DFT results

MACE-MPA-0+D3(BJ) (machine-learned potential) gives In2AlPAs2 (space group Cm) (at 2 GPa) a volume of 24.9 Å³/atom.

HSE06@PBE predicts that MgZr₂O₅ (space group Cmcm, orthorhombic) (+1.5% biaxial strain in the (001) plane) has a theoretical band gap of 6.30 eV.

PBE+U gives wurtzite zinc monoxide (space group P6₃mc, hexagonal) (remark: without LO-TO splitting) a top optical phonon of 517 cm-1. In experiments on it, the highest zone-centre phonon is 552 cm⁻¹ (the silent B1 mode, at 10 K, by inelastic neutron scattering, on a single crystal).

DFT-LDA predicts that Hf₂ZrTiO₈ (space group P-42m, tetragonal) (+1.5% uniaxial strain along [100]) (remark: doubtful) has a hole mass (harmonic mean over directions) of 2.323 m_e.

LAK gives PbAl₂SnO₆ (space group P-3m1, trigonal) (on the lattice of PbAl2GeO6) a theoretical band gap of 0.00 eV.

PET-OMat-S (machine-learned potential) gives KLaSn₂O₆ (space group P4/mmm, tetragonal) (+2% biaxial strain in the (110) plane, other dimensions held) an energy relative to the unstrained cell of 11.12 meV/atom and a mean in-plane stress, positive in tension of 6.094 GPa.

HSE06@PBE predicts that Zn₄S₃Se (space group P3m1, trigonal) (at 3 GPa) has a theoretical smallest direct gap of 2.902 eV.

PET-OMat-S (machine-learned potential) predicts that LiIn₂H₆ (space group P321, trigonal) has a shear modulus (Hill average) of 9.25 GPa, a Young's modulus (Hill average) of 25.14 GPa, an elastic constant C11 of 36.84 GPa, an elastic constant C12 of 29.21 GPa, an elastic constant C13 of 24.25 GPa and an elastic constant C33 of 39.47 GPa.

GGA-PBE gives HfZrSiGeO₈ (space group I-4m2, tetragonal) (+2.4% biaxial strain in the (001) plane) a lattice constant a of 6.875 Å, a lattice constant c of 6.078 Å, a density of 5.762 g/cm³, a mean distance to the nearest neighbour of 1.791 Å, a shortest distance from O to its first shell of neighbours of 1.652 Å and a longest distance from O to its first shell of neighbours of 1.764 Å.

GGA-PBE gives a 2D sheet of HfSnS₂Se₂ (-1.5% uniaxial strain in its plane, at right angles to a shortest lattice vector) a transverse strain in the plane of 0.351 %.

revPBE predicts that TaMo (space group Cmmm, orthorhombic) has a density of states within about 0.2 eV of the Fermi level of 0.731 states/eV per atom and a mean Fermi velocity of 6.460 10⁵ m/s.

rigid-ion Morse (force field) predicts that GeSiO₄ (space group Pmn2₁, orthorhombic) (+3% shear strain between [001] and [100]) (remark: without LO-TO splitting) has a top optical phonon of 1004 cm-1.